{"compound": "Heusler GaCo2Ta", "method": "hybrid DFT (HSE06)", "computed band gap Eg [eV]": 0.00}
{"compound": "AcScSeO6", "space_group": "P312", "method": "hybrid DFT (HSE06)", "computed band gap Eg [eV]": 4.00}
{"compound": "Co2C", "space_group": "Pnnm", "method": "hybrid DFT (HSE06)", "remark": "without LO-TO splitting", "highest-frequency Γ mode without LO–TO splitting [cm^-1]": 666}
{"compound": "ZrNi4Ag intermetallic", "space_group": "No. 216", "system": "biaxially strained by +2.4% in the (001) plane", "method": "DFT (r2SCAN)", "ρλ along the c-axis [10⁻¹⁶ Ω m²]": 11.99, "strain-induced change in total energy [meV per atom]": 13.33, "half-trace of the in-plane stress tensor (compression negative) [GPa]": 6.587}
{"compound": "tantalum niobium molybdenum carbide Ta3NbMo2C6", "space_group": "No. 156", "method": "DFT (LDA)", "volume per atom [Å^3/atom]": 10.6}
{"compound": "AlGa2P2As", "space_group": "No. 119", "system": "at a pressure of 1 GPa", "method": "DFT (r2SCAN)", "remark": "without LO-TO splitting", "highest-frequency Γ mode without LO–TO splitting [cm^-1]": 443}
{"compound": "Au2AgGa intermetallic", "space_group": "No. 139", "method": "HSE03+SOC", "near-Fermi-level density of states (DOS, window half-width ≈ 0.2 eV) [states/eV per atom]": 0.304, "mean Fermi velocity ⟨vF⟩ [10⁵ m/s]": 10.82}
{"compound": "TiZr2 intermetallic", "space_group": "No. 139", "method": "RPA@r2SCAN", "ΔEf [eV per atom]": 0.09}
{"compound": "tantalum hafnium molybdenum phosphide TaHfMo2P4", "space_group": "No. 25", "method": "hybrid DFT (HSE06)", "ΘD (elastic) [K]": 510.7}
{"compound": "lanthanum zirconium bismuth oxide LaZrBiO6", "space_group": "No. 149", "method": "DFT (PBEsol)", "min. optical phonon freq. at Γ (imag. as negative) [cm^-1]": 74.41}
{"compound": "Sc3Se2Te2", "space_group": "No. 12", "method": "DFT (PBEsol)", "remark": "without LO-TO splitting", "highest-frequency Γ mode without LO–TO splitting [cm^-1]": 262}
{"compound": "cesium potassium thallium chloride Cs2KTlCl6", "space_group": "No. 225", "method": "hybrid DFT (HSE06)", "volume per atom [Å^3/atom]": 35.0}
{"compound": "AlB6N4P3", "space_group": "No. 160", "method": "DFT (PBEsol)", "remark": "without LO-TO splitting", "highest-frequency Γ mode without LO–TO splitting [cm^-1]": 1120}
{"compound": "sodium indium phosphide Na3InP2", "space_group": "No. 72", "method": "DFT (PBEsol)", "remark": "without LO-TO splitting", "highest-frequency Γ mode without LO–TO splitting [cm^-1]": 286}
{"compound": "Si", "space_group": "Ia-3", "system": "at 3 GPa", "method": "PET-MAD-S 1.6 (machine-learned potential)", "volume per atom [Å^3/atom]": 17.8, "experiment": "Si (Ia-3) at ambient pressure: volume = 18.26 Å³/atom (diffraction)"}
{"compound": "MgCd5Ir4Ag2 intermetallic", "space_group": "No. 139", "method": "hybrid DFT (HSE06)", "ΔEf [eV per atom]": 0.04}